Calculated properties

We ran r2SCAN on Nb2Mn2FeAl in Cmcm and found that its magnetic moment per atom is 0.69 Bohr magnetons per atom.
When rhombohedral Fe2Ba3O8 in R-3m is calculated with PBEsol, the magnetic moment per atom is 0.46 Bohr magnetons per atom.
When a (10-10) slab of Be3N2 (thickness ~7 Å, Mn replacing the outermost Be atoms) is calculated with PBEsol, the magnetic moment per atom is 0.39 Bohr magnetons per atom.
We ran LDA on a sheet of VPt2SSe5 in Cm (2 layers) and found that its magnetic moment per atom is 0.11 Bohr magnetons per atom.
We ran PBEsol on triclinic SnCu2SiF12 in P-1 (remark: doubtful: two programs disagree under PBEsol) and found that its magnetic moment per atom is 0.00 Bohr magnetons per atom.
When the (110) surface of CoNiGeSi in Pmm2 (8.9 Å film) is calculated with PBEsol (remark: doubtful: the cells may differ in a second way, such as a distortion that only some of them made, so their differences needn't come from the stated change), the magnetic moment per atom is 0.00 Bohr magnetons per atom.
When FrK2CrO4 in I-42m is calculated with r2SCAN, the magnetic moment per atom is 0.12 Bohr magnetons per atom.
We ran rVV10 on hexagonal Pt3U(0001) surface in P63/mmc (film 7.4 angstroms in thickness) and found that its magnetic moment per atom is 0.41 Bohr magnetons per atom.
We ran r2SCAN on the (100) surface of URh2Ge2 in P4/nmm (4.1 Å film) (remark: not the ground state) and found that its magnetic moment per atom is 0.43 Bohr magnetons per atom.
We ran PBEsol on Cr4AgZnTe5Se3 in Cm and found that its magnetic moment per atom is 0.81 Bohr magnetons per atom.
We ran HSE06 on orthorhombic Ni3Pt2RuCo in Imm2 (remark: doubtful: the cell isn't fully relaxed) and found that its magnetic moment per atom is 1.09 Bohr magnetons per atom.
We ran r2SCAN on K2MnF5 in P4/mmm (remark: not the ground state) and found that its magnetic moment per atom is 0.50 Bohr magnetons per atom.
We ran HSE06 on V3S4 in C2/m (remark: not the ground state) and found that its magnetic moment per atom is 0.30 Bohr magnetons per atom.
We ran HISS on rhombohedral CuAgF6(11-20) surface in R-3 (film 13.1 angstroms in thickness) and found that its magnetic moment per atom is 0.00 Bohr magnetons per atom.
When cubic Rh6Mn2B in Fm-3m is calculated with PBEsol, the magnetic moment per atom is 0.78 Bohr magnetons per atom.
We ran PBEsol+SOC on trigonal Eu2O2S(11-20) surface in P-3m1 (film 3.8 angstroms in thickness) and found that its magnetic moment per atom is 2.38 Bohr magnetons per atom.
When orthorhombic CoUGe(010) surface in Pnma (film 6.5 angstroms in thickness) is calculated with rVV10, the magnetic moment per atom is 0.38 Bohr magnetons per atom.
When tetragonal NiNa2KO2 in I4/mmm is calculated with PBEsol+SOC, the magnetic moment per atom is 0.17 Bohr magnetons per atom.
When orthorhombic CuNpCsS3 in Cmcm is calculated with HSE06, the magnetic moment per atom is 0.50 Bohr magnetons per atom.
We ran HSE06 on Mn4PAs3 in Pm and found that its magnetic moment per atom is 1.41 Bohr magnetons per atom.
We ran rVV10 on monoclinic UNa2S3(010) surface in C2/m (film 17.8 angstroms in thickness) and found that its magnetic moment per atom is 0.33 Bohr magnetons per atom.
We ran optB86b-vdW on a (0001) slab of AlFe2 (~10 Å thick ({111} of the parent cubic lattice), outermost Fe replaced by Co) and found that its magnetic moment per atom is 1.21 Bohr magnetons per atom.
When trigonal Re8USc3 in P3m1 is calculated with HSE06, the magnetic moment per atom is 0.18 Bohr magnetons per atom.
We ran r2SCAN+SOC on a sheet of Li2OsCl6 in R-3 (1 layer) and found that its magnetic moment per atom is 0.20 Bohr magnetons per atom.
We ran TM on tetragonal Mn2YSi2(100) surface in I4/mmm (film 7.7 angstroms in thickness) and found that its magnetic moment per atom is 0.82 Bohr magnetons per atom.
We ran LDA on orthorhombic Ni7Pt3 in Pmm2 and found that its magnetic moment per atom is 0.52 Bohr magnetons per atom.
We ran HSEsol on orthorhombic NiCo2AgF8(100) surface in Cmmm (film 9.9 angstroms in thickness) (remark: not the ground state) and found that its magnetic moment per atom is 0.75 Bohr magnetons per atom.
We ran vdW-DF-cx on rhombohedral CrCl3 and found that its magnetic moment per atom is 0.75 Bohr magnetons per atom. As measured, it has a saturation moment per atom of 0.72 μB (in a saturating field, magnetometry).
We ran HSE06 on PdNiCu in I4mm (remark: doubtful: the cells may be in different spin or electronic states, so their differences needn't come from the stated change) and found that its magnetic moment per atom is 0.45 Bohr magnetons per atom.
When the (110) surface of Cs2InCrI6 in Fm-3m (16.6 Å film) is calculated with PBEsol (remark: not the ground state), the magnetic moment per atom is 0.30 Bohr magnetons per atom.
When tetragonal CoCaF4(101) surface in I41/a (film 9.4 angstroms in thickness) is calculated with r2SCAN+rVV10, the magnetic moment per atom is 0.50 Bohr magnetons per atom.
We ran r2SCAN on monoclinic Pt4PdMn in C2/m (remark: not the ground state) and found that its magnetic moment per atom is 0.80 Bohr magnetons per atom.